Simulation summary

At the GGA-PBEsol level, HfSiO4 [C2/c] shows an average nearest-neighbor distance at the 4-coordinate Hf site of 1.929 Å.

According to GGA-PBEsol, V2SeS [P-6m2] has a N(E) within ~0.2 eV of EF of 0.856 states/eV per atom and an avg. Fermi velocity vF of 3.079 10⁵ m/s.

At the PET-OMat-S (machine-learned potential) level, Cu2CdPb [Fm-3m] shows a longitudinal wave speed cL in a polycrystal of 2.754 km s⁻¹, a polycrystalline shear wave velocity of 0.726 km s⁻¹ and a θD from the mean sound velocity of 93.02 K.

Experimentally, HfO2 (P21/c) has a = 5.117, b = 5.175, c = 5.291 Å (on the paper's own axes). Experimentally, unstrained HfO2 (monoclinic, P21/c) has a density of 10.3 g/cm³ (powder). At the GGA-PBEsol level, monoclinic HfO2 [P21/c] (under biaxial strain of -0.75% in the (001) plane) shows a lattice constant a of 5.039 Å, a b-axis length of 5.118 Å, a c of 5.279 Å, a crystal density of 10.41 g cm⁻³, an avg. NN distance rNN of 2.054 Å and a minimum first-shell coordination distance d_min of Hf of 2.021 Å.

At the MACE-MPA-0 (machine-learned potential) level, a sheet of WMoSe4 (+3% biaxial strain in its plane) shows an elastic strain energy of 24.95 meV/atom and an avg. in-plane σ2D (tension > 0) of 3.813 N/m.

At the GGA-PBEsol level, InAl3O6 [R3] (+1.5% biaxial strain in the (10-10) plane) (remark: doubtful) shows a harmonic average of the effective mass of holes over crystal directions of 1.672 m_e.

At the DFT-LDA level, WMoO6 [Pmm2] shows a lowest optical phonon frequency at Γ (imaginary shown as negative) of -252.2 cm-1.

At the GGA-PBE level, Ta3NbRu4 [I4/mmm] (uniaxial strain ε = +1.2% along [001]) shows an average transverse strain of -0.399 %.

At the r²SCAN level, BaY2MnO5 [Immm] (remark: doubtful: it includes the strain energy of another functional's geometry) shows an E_f of -3.2 eV/atom.

According to rSCAN, NbAg [P4/mmm] (in the NbRu lattice) (remark: doubtful) has an avg. Fermi velocity vF of 3.785 10⁵ m/s.

At the PET-MAD-S 1.6 (machine-learned potential) level, Pt3NiSi4 [Pm] (under biaxial strain of +2% in the (001) plane) shows a V/N of 15 A^3/atom.

At the r²SCAN level, GeSi2O6 [C2] (+2.4% uniaxial strain along [100]) shows a me* of 0.54 m_e.